| Compound | Symmetry | Case | Theory | Calculated band gap [eV] | measured |
|---|---|---|---|---|---|
| CoNi3GeSi3 | #6 | biaxially strained by +2% in the (001) plane, cell otherwise fixed | r2SCAN | 0.00 | - |
| GaInO3 | #155 | - | HSE06@PBE | 3.20 | GaInO3 (β-Ga2O3 type, C2/m): band gap = 3.3 eV (approximate) |
| Janus SnSSe | #156 | - | GW (G0W0@PBE) | 1.39 | SnSSe (alloy, P-3m1): band gap = 1.59 eV (nanostructure, diffuse reflectance) |
| Ge3Sn | P-3m1 | -0.8% biaxial strain in the (0001) plane | PBE | 0.00 | - |
| NaTlI2 | P4/mmm | - | HSE06@PBE | 2.81 | - |
| Cu3Se2 | #113 | (001)-plane biaxial strain: +1% | PBE | 0.00 | - |
| Ga2InBAs4 | Pm | - | PW91 | 0.00 | - |
| ordered Hf0.75Zr0.25O2 | #38 | - | BLYP | 4.25 | - |